DFT results

PET-MAD-S 1.6+D3(BJ) (machine-learned potential) run on tetragonal perovskite strontium hafnate, (001)-plane biaxial strain: -0.8% finished: strain energy = 1.722 meV atom⁻¹, mean in-plane normal stress in the tension-positive convention = -2.579 GPa
DFT-PBEsol run on Cs1 Lu1 O6 Ti2 [No. 38], under 1.5 GPa pressure finished: harmonic average of the effective mass of holes over crystal directions = 1.451 m_e
DFT-PBE run on Fe3 Ru3 S8 [No. 166] finished: magnetic moment per atom = 0.38 μB/atom
optB86b-vdW run on nickel (Ni) [No. 225] finished: atomic volume = 10.6 A^3/atom [observed: volume = 10.94 Å³/atom (293 K, diffraction)]
PBEsol+D3 run on Al2 C1 S1 [No. 156], (11-20)-plane biaxial strain: -1.6% finished: strain energy = 5.576 meV atom⁻¹, mean in-plane normal stress in the tension-positive convention = -3.731 GPa
DFT-PBE run on rock salt titanium carbide [No. 225] finished: single-crystal elastic constant C44 = 168.4 GPa, Poisson's ratio (Hill) = 0.212, polycrystalline longitudinal sound velocity = 10.02 km s⁻¹, speed of sound (shear waves, polycrystal) = 6.051 km s⁻¹, Debye temperature derived from elastic moduli = 919.5 K [observed: C44 = 178 GPa (single crystal, 298 K), Poisson's ratio = 0.19, longitudinal speed of sound = 10.09 km/s (ceramic, 96% dense, pulse-echo ultrasonic), transverse speed of sound = 6.1 km/s (ceramic, 96% dense, pulse-echo ultrasonic), Debye temperature = 923 K]
PBE+rVV10L run on lanthanum ferrite (LaFeO3) [No. 167], initially R3c finished: magnetic moment per atom = 0.59 μB/atom [observed: LaFeO3 (orthorhombic perovskite, Pnma): saturation moment per atom = 0.0088 μB (single crystal, in a saturating field, weak ferromagnetic moment of canted antiferromagnet)]
PET-OMat-S+D3(BJ) (machine-learned potential) run on Al2 S1 Se1 [No. 187] (remark: without LO-TO splitting) finished: top zone-centre optical mode = 471 cm-1
DFT (r2SCAN) run on Hf1 N4 Ti3 [No. 12], (001)-plane biaxial strain: +1.5% finished: distance from nitrogen to the furthest atom in its first coordination sphere = 2.207 angstrom, strain perpendicular to the (001) plane = -0.943 %
DFT-PBEsol run on LiPTeO6 [Imma] finished: theoretical Eg^dir = 1.998 eV
MACE-MPA-0+D3(BJ) (machine-learned potential) run on O3 P4 S3 [No. 5] finished: G_VRH = 9.48 GPa, Hill Young's modulus EH = 24.76 GPa, Poisson's ratio (Hill) = 0.306
rev-vdW-DF2 run on O6 Sn5 [No. 14], +3.6% strain applied along the [001] axis finished: distance from oxygen to the furthest atom in its first coordination sphere = 2.152 angstrom, mean transverse strain ε_trans = -1.319 %
DFT-PBEsol run on Al4 Ni1 Pt3 [No. 146] finished: min. optical phonon freq. at Γ (imag. as negative) = 99.17 cm-1
PET-OMat-S (machine-learned potential) run on RuPdNi2Si8 [P4/mmm] finished: single-crystal elastic constant C44 = 38.70 GPa, Poisson's ratio (Hill) = 0.404, polycrystalline longitudinal sound velocity = 5.968 km s⁻¹, speed of sound (shear waves, polycrystal) = 2.397 km s⁻¹, Debye temperature derived from elastic moduli = 332.1 K
hybrid DFT (HSE06) run on Sb2 Se2 Te1, two-dimensional structure, biaxially strained in plane by -1.5% finished: theoretical Eg^dir = 1.331 eV
DFT-PBE run on O6 Pt1 Se1 Sr2 [No. 12] finished: theoretical Eg = 2.08 eV
PET-OMat-S (machine-learned potential) run on Al5P3As2 [R3m] finished: min. optical phonon freq. at Γ (imag. as negative) = 55.54 cm-1
DFT-PBE run on Ge2 Si1 Sn1 [No. 115] finished: single-crystal elastic constant C44 = 45.51 GPa, Poisson's ratio (Hill) = 0.226, theoretical Vickers hardness (Hv, empirical model) = 5.668 GPa, polycrystalline longitudinal sound velocity = 4.750 km s⁻¹, speed of sound (shear waves, polycrystal) = 2.826 km s⁻¹, Debye temperature derived from elastic moduli = 315.3 K
DFT-PBE run on Co2 Mn2 N1 [No. 65] finished: magnetic moment per atom = 1.41 μB/atom
HSE06@PBE run on Nb1 O8 Ta1 Y2 [No. 3] finished: theoretical Eg^dir = 5.837 eV
revPBE run on Ge1 Ta1 [No. 216] finished: electronic density of states near the Fermi level (within about 0.2 eV) = 0.835 states/eV per atom, average Fermi velocity = 3.718 10⁵ m/s
DFT-PBE run on Co1 Pt1 [No. 221] finished: magnetic moment per atom = 1.13 μB/atom [observed: Co1 Pt1 (L1_0, P4/mmm): saturation moment per atom = 0.95 μB (sample only partially ordered, neutron diffraction)]
DFT-PBEsol run on S4 Sn1 Ti1 [No. 7], (001)-plane biaxial strain: -1.2% (remark: doubtful: the gap is so narrow that the bands may be crossed or inverted) finished: theoretical Eg^dir = 0.417 eV
PET-OMAD-S (machine-learned potential) run on HfNbS4, sheet, -2% biaxial strain in its plane finished: strain energy = 8.062 meV atom⁻¹, mean in-plane 2D stress (positive = tensile) = -1.937 N/m